Computed values

ordered Ge₁.₅Si₁.₅N₄ (space group R3) by DFT-PBEsol → lattice constant a 9.373 Å, lattice constant c 5.755 Å, density 4.712 g/cm³, mean distance to the nearest neighbour 1.765 Å, shortest distance from Si to its first shell of neighbours 1.734 Å, longest distance from Si to its first shell of neighbours 1.787 Å
CoNiTi2O6 (space group R3) by DFT-PBEsol → lattice constant a 5.010 Å, lattice constant c 13.65 Å, density 5.195 g/cm³, mean distance to the nearest neighbour 1.905 Å, shortest distance from Ti to its first shell of neighbours 1.875 Å, longest distance from Ti to its first shell of neighbours 2.093 Å
Co3 W1 (space group Pmmm), spins ferromagnetic by DFT-PBEsol → lattice constant a 2.594 Å, lattice constant b 3.471 Å, lattice constant c 5.087 Å, density 13.08 g/cm³, mean distance to the nearest neighbour 2.443 Å
Cu1 La1 O1 S1 (space group P4/nmm) by DFT-PBEsol → lattice constant a 3.936 Å, lattice constant c 8.380 Å, density 6.408 g/cm³, mean distance to the nearest neighbour 2.360 Å, shortest distance from S to its first shell of neighbours 2.381 Å, longest distance from S to its first shell of neighbours 2.381 Å [experiment: a = 3.996, c = 8.517 Å (powder, X-ray diffraction), density = 6.14 g/cm³ (measured density)]
Ga1 Sb1 Sr1 Zr1 (space group Amm2), -1% uniaxial strain along [100] by DFT-PBE → lattice constant a 4.000 Å, lattice constant b 4.220 Å, lattice constant c 13.09 Å, density 5.566 g/cm³, mean distance to the nearest neighbour 2.914 Å, shortest distance from Zr to its first shell of neighbours 2.908 Å
ordered Sn₀.₂Si₀.₃Ge₀.₅ (space group R3m) by DFT-PBE → lattice constant a 4.132 Å, lattice constant c 50.83 Å, density 4.539 g/cm³, mean distance to the nearest neighbour 2.475 Å, shortest distance from Ge to its first shell of neighbours 2.436 Å, longest distance from Ge to its first shell of neighbours 2.598 Å
ordered Ge₀.₂₅Si₀.₇₅O₂ (space group P3m1) by DFT-PBEsol → lattice constant a 5.338 Å, lattice constant c 8.742 Å, density 2.193 g/cm³, mean distance to the nearest neighbour 1.616 Å
K1 Nb2 O6 Sc1 (space group I4̄2m) by DFT-PBEsol → lattice constant a 5.481 Å, lattice constant c 7.964 Å, density 5.079 g/cm³, mean distance to the nearest neighbour 2.099 Å
LuGaO3 (space group P63/mmc), -0.8% biaxial strain in the (11-20) plane by DFT-PBE → lattice constant a 3.444 Å, lattice constant c 11.63 Å, density 8.073 g/cm³, mean distance to the nearest neighbour 1.994 Å, shortest distance from Lu to its first shell of neighbours 2.219 Å, longest distance from Lu to its first shell of neighbours 2.231 Å [experiment: unstrained LuGaO3 (phase not stated): density = 8.8 g/cm³]
NiSi2 (space group I4/mcm), +0.8% biaxial strain in the (001) plane by DFT-PBEsol → lattice constant a 5.552 Å, lattice constant c 4.822 Å, density 5.133 g/cm³, mean distance to the nearest neighbour 2.418 Å, shortest distance from Ni to its first shell of neighbours 2.411 Å, longest distance from Ni to its first shell of neighbours 2.421 Å [experiment: unstrained NiSi2 (C1 (CaF2 type), Fm-3m): density = 4.84 g/cm³]
Ag6InSn (space group Pmm2), +1% biaxial strain in the (100) plane by DFT-r2SCAN → lattice constant a 2.991 Å, lattice constant b 9.588 Å, lattice constant c 5.408 Å, density 9.430 g/cm³, mean distance to the nearest neighbour 2.908 Å, shortest distance from Ag to its first shell of neighbours 2.869 Å
Ba2 O6 Ti1 Zr1 (space group P4/mmm), -2% uniaxial strain along [001] by DFT-r2SCAN → lattice constant a 5.812 Å, lattice constant c 4.044 Å, density 6.196 g/cm³, mean distance to the nearest neighbour 2.179 Å, shortest distance from Ba to its first shell of neighbours 2.884 Å, longest distance from Ba to its first shell of neighbours 2.906 Å